HISS predicts that KBOC (K3B6O10Cl) (space group R3m, #160) (using the r²SCAN-relaxed structure) has a computed band gap E_g of 7.68 eV.
As measured, CuBr (F-43m) has a C44 of 14.7 GPa. rev-vdW-DF2 predicts that zincblende copper(I) bromide has a C33 of 55.0 GPa, a C44 of 15.7 GPa and a C66 of 15.7 GPa.
MS2 gives antifluorite magnesium germanide a mean atomic volume of 21.3 Å³/atom.
PBEsol+U predicts that monoclinic perovskite bismuth manganite (space group C2/c, #15) (structure optimized with r2SCAN+U) (remark: on the structure from r²SCAN+U, of the electrons alone, at long wavelengths) has an optical refractive index of 3.37 and a double refraction of 0.244.
HSE06+D3 gives potassium nonahydridorhenate (K2ReH9) (space group P-62m, #189) a computed direct band gap of 6.53 eV.
In experiments on RbAg2SbS4 (P3221), the volume is 26.49 Å³/atom (diffraction). rVV10 predicts that RbAg2SbS4 (space group P3221, #154) has a mean atomic volume of 27.2 Å³/atom.
Experimentally, VBO3 (R-3c) has a = 4.573, c = 14.32 Å (diffraction). RPBE gives calcite-type vanadium borate (space group R-3c, #167) a unit-cell parameter a of 4.672 Å and a cell length c of 14.884 Å.
In experiments on Gd2CuO4 (I4/mmm), the static permittivity is 13.5 (single crystal, in the basal plane, 300 K, infrared reflectance). r²SCAN+D3, with PBEsol+U's ε∞ predicts that gadolinium cuprate (Gd2CuO4) (space group I4/mmm, #139) has a total (electronic + ionic) dielectric constant of 19.4.
Experiment gives LiTaO3 (R3c) a volume of 10.57 Å³/atom (293 K, diffraction). PBE+D3 predicts that LiNbO3-type lithium tantalate has a mean atomic volume of 10.5 Å³/atom.
PBE+D3 predicts that half-Heusler ZrCoSb has an E_f of -0.81 eV/atom.
r²SCAN+U predicts that eskolaite (chromium(III) oxide) (remark: without LO-TO splitting) has a highest Γ-point phonon frequency of 678 cm^-1.
HSEsol predicts that Ir2S3 (space group Pbcn) has a computed band gap E_g of 1.81 eV.